DFT results

Task: estimate the MACE-MPA-0 (machine-learned potential) result for LaScO3 [C2/m].
Answer: volume per atom 14 A^3/atom
In experiments on LaScO3 (Pnma), the volume is 13.31 Å³/atom (diffraction).

Q: What does PET-MAD-S 1.6 (machine-learned potential) give for Co3 Ni1 Si8 [C2/m] (-3.6% strain applied along the [001] axis)?
A: The volume per atom is 12 A^3/atom.

Task: estimate the GGA-PBEsol result for O4 Ti1 Zr1 [P$\bar{4}$m2] (at 4 GPa).
Answer: volume per atom 10 A^3/atom

Q: What does PBE+D3(BJ) give for TiMo3S8 [P-6m2] (-1% biaxial strain in the (0001) plane)?
A: The volume per atom is 17 A^3/atom.

Q: What does DFT-LDA give for O6 Pb1 Sc2 Ti1 [R32] (at 9 GPa)?
A: The volume per atom is 11 A^3/atom.

Task: estimate the GGA-PBE result for C15 YAl$_{2}$.
Answer: volume per atom 20 A^3/atom

Q: What does CHGNet 0.3.0 (machine-learned potential) give for β-MnO$_{2}$ [P4$_{2}$/mnm] (remark: not the ground state)?
A: The volume per atom is 10 A^3/atom.
Experimentally, it has a volume of 9.26 Å³/atom (diffraction).

Task: estimate the MACE-MPA-0 (machine-learned potential) result for Ba1 O6 Sr1 Zr2 [Pmm2] (-1.5% strain applied along the [001] axis).
Answer: volume per atom 15 A^3/atom

Task: estimate the PET-OMat-S (machine-learned potential) result for Ag1 Al2 Cu1 [Cm] (+0.8% strain applied along the [001] axis).
Answer: volume per atom 15 A^3/atom

Q: What does SevenNet-l3i5 (machine-learned potential) give for Hf4 O7 S1 [P1] (-1% strain applied along the [010] axis)?
A: The volume per atom is 12 A^3/atom.

Task: estimate the GGA-PBEsol result for PrScAgZn [P4mm].
Answer: volume per atom 21 A^3/atom

Task: estimate the MACE-MPA-0 (machine-learned potential) result for Co1 Fe6 Mn1 Ni2 [P4mm].
Answer: volume per atom 11 A^3/atom

Q: What does GGA-PBEsol give for L12 MgAg$_{3}$ (+1.5% (001) biaxial strain)?
A: The volume per atom is 17 A^3/atom.
Experimentally, unstrained MgAg3 (Pm-3m) has a volume of 17.34 Å³/atom (diffraction).

Task: estimate the GFN1-xTB (tight binding) result for In2Ga3As5 [R3m] (+1% biaxial strain in the (0001) plane).
Answer: volume per atom 25 A^3/atom

Task: estimate the PBE+D3(BJ) result for Ga1 In3 S1 Se3 [P3m1] (-1.5% (0001) biaxial strain).
Answer: volume per atom 27 A^3/atom

Q: What does r2SCAN+D3(BJ) give for InGaSe2 [R3m]?
A: The volume per atom is 27 A^3/atom.

Task: estimate the GGA-PBE result for Au1 Mn1 [Pm$\bar{3}$m] (remark: not the ground state).
Answer: volume per atom 17 A^3/atom

Q: What does PBE+U give for MgPdMnO4 [Imma]?
A: The volume per atom is 12 A^3/atom.

Q: What does GGA-PBE give for ZnSnO2 [Pm] (+0.75% biaxial strain in the (001) plane)?
A: The volume per atom is 16 A^3/atom.

Q: What does PBE+U give for Ag2 Cr1 Cs2 O4 [C2/m]?
A: The volume per atom is 20 A^3/atom.

Q: What does PET-MAD-S 1.6 (machine-learned potential) give for Mo2 N3 Nb1 [P$\bar{6}$m2]?
A: The volume per atom is 10 A^3/atom.

Task: estimate the SevenNet-0 (machine-learned potential) result for Ga2 N6 Sc1 Y3 [C2/m].
Answer: volume per atom 13 A^3/atom

Q: What does PBE+U give for Cd1 Te2 Zn1 [R3m]?
A: The volume per atom is 33 A^3/atom.

Q: What does GGA-PBE give for C1 N1 Nb2 [Imm2] (+0.5% (001) biaxial strain)?
A: The volume per atom is 11 A^3/atom.